Formula  Space group  Case  Theory  Remark  Average volume per atom [Å3/atom]  lab value
chalcopyrite AgGaSe2  -  at a pressure of 3 GPa  DFT-HSE06  -  24  AgGaSe2 (I-42d) at ambient pressure: volume = 24.42 Å³/atom (diffraction)
SrTaPt  P4/nmm  -  SevenNet-l3i5 (machine-learned potential)  doubtful: it relaxed to a cell whose proportions differ from the given one's by over 8%  24  -
rhombohedral beta-CuCNS  -  -  PBEsol+D3(BJ)  -  16  CuCNS (Pbca): volume = 16.53 Å³/atom (diffraction)
orthorhombic AgCd2GaTe4  Pmn2_1  -  DFT-PBEsol  -  32  -
hexagonal LaPdPb  P6_3mc  -  PET-OMAD-S (machine-learned potential)  -  25  -
Al2Se5  I4/m  -  r2SCAN+D4  -  24  -
hexagonal Mg4IrAgGe2  P-6m2  -  MACE-MPA-0 (machine-learned potential)  -  19  -
CsK3Se2  P-4m2  -  PET-MAD-S 1.6 (machine-learned potential)  -  41  -
Y2Si  Cmcm  -  r2SCAN+SOC  -  26  -
orthorhombic Si3C  Imm2  -4.5% equibiaxial strain in (001)  GFN1-xTB (tight binding)  -  15  -
tetragonal Ga2At3  I4_1/amd  +0.75% equibiaxial strain in (110)  DFT-HSE06  -  38  -
cubic SnI4  P-43m  -  HSE06+D3  -  54  SnI4 (Pa-3): volume = 46.07 Å³/atom (diffraction)